## Ba2Zn2PBiO [Cm]
r²SCAN results
CBM effective mass: 0.26 mₑ

## trigonal titanium indium nitride (Ti6In2N) [P-3m1]
vdW-DF-C09 results
remark: doubtful: it includes the strain energy of another functional's geometry
formation enthalpy: -0.68 eV atom⁻¹

## rock-salt zinc oxide [Fm-3m]
HSE06 results
CBM effective mass: 0.22 mₑ
measured: ZnO (P63mc): electron mass 0.28 m_e (density-of-states)

## Ta4Te5S3 [Cm]
TASK results
computed band gap: 0.00 eV

## HgMgSeTe [Pmn21]
r²SCAN results
computed band gap: 0.71 eV

## trigonal Mo2S7TeW2 [P3m1]
rev-vdW-DF2 results
CBM effective mass: 0.45 mₑ

## RbLiGeF6 [P312]
PBEsol results
volume per atom: 15.5 Å³ per atom

## rhombohedral mercury cadmium sulfide (Hg3Cd2S5) [R3m], on the lattice of Pb3Cd2S5
EV93 results
remark: doubtful: the gap is so narrow that the bands may be inverted
hole conductivity effective mass (directional harmonic mean): 0.578 mₑ

## tetragonal intermetallic IrCu [I4_1/amd]
PBEsol results
volume per atom: 12.8 Å³ per atom

## Rb2AgCrI6 [P-3m1], spins ferromagnetic
LDA results
net spin moment: 0.30 Bohr magnetons per atom

## rhombohedral intermetallic Ti3Ru4Zn [R-3m]
PBEsol results
formation enthalpy: -0.58 eV atom⁻¹

## TaPt2Ni [I4/mmm]
PBEsol results
remark: without LO-TO splitting
highest optical phonon frequency at Γ: 199 cm⁻¹

## hexagonal N8Pb3Si3 [P-6], on the lattice of Ge3Si3N8
HSE06 results
computed lowest direct bandgap: 1.569 eV

## SrMnIn3 [Pm-3m], +1% uniaxial strain along [001]
r²SCAN results
highest spin magnetic moment among all atomic sites: 3.220 Bohr magnetons
strain energy: 1.027 meV per atom
longitudinal stress in uniaxial tension (+) or compression (−): 1.192 GPa

## RbMgCuTe2 [I-4m2], +2% uniaxial strain along [110]
HSE06 results
computed band gap: 2.58 eV

## monoclinic intermetallic LaPt4CuGa2 [C2/m], +0.75% biaxial strain in the (001) plane
r²SCAN results
distance from lanthanum to the furthest atom in its first coordination sphere: 3.129 Å
out-of-plane strain normal to (001): -0.770 %

## orthorhombic intermetallic Au3Cu [Pmmn]
SevenNet-l3i5 (machine-learned potential) results
volume per atom: 16.8 Å³ per atom
measured: Au3Cu (Pm-3m): volume 17.07 Å³/atom (diffraction)

## CrSn2 [P6222]
r²SCAN results
DOS within ~0.2 eV of E_F: 0.573 states/eV per atom
spin polarization ratio near the Fermi energy: -1.61 %
highest spin magnetic moment among all atomic sites: 3.907 Bohr magnetons

## orthorhombic tin cadmium selenide (SnCd3Se4) [Cmmm]
r²SCAN results
D_calc: 6.674 g/cm^3
mean NN distance: 2.854 Å

## rhombohedral C3Ge4Si6Sn [R3m]
PET-MAD-S 1.6 (machine-learned potential) results
formation enthalpy: 0.32 eV atom⁻¹

## rhombohedral scandium indium oxide (Sc3InO6) [R3], on the lattice of Sc3VO6
r²SCAN results
mean NN distance: 2.032 Å
In-site bond length averaged over the 6 nearest neighbours: 2.159 Å

## monoclinic Cu2In2S3Te [C2]
MACE-MPA-0+D3(BJ) (machine-learned potential) results
Hill shear modulus: 19.83 GPa
E_Hill: 53.88 GPa
Poisson's ratio (Hill): 0.358
polycrystalline P-wave velocity: 4.144 km/s
v_t (polycrystal): 1.947 km/s
Debye temperature from elastic wave velocities: 229.3 K

## hexagonal tantalum tungsten molybdenum nitride (TaW4MoN6) [P-6m2]
MS0 results
remark: doubtful: it includes the strain energy of another functional's geometry
formation enthalpy: -0.18 eV atom⁻¹

## hexagonal dinickel germanide (Ni2Ge) [P-62m], -2% biaxial strain in the (0001) plane
PET-OMat-S (machine-learned potential) results
strain energy: 3.579 meV per atom
avg. in-plane stress (+ = tension): -1.909 GPa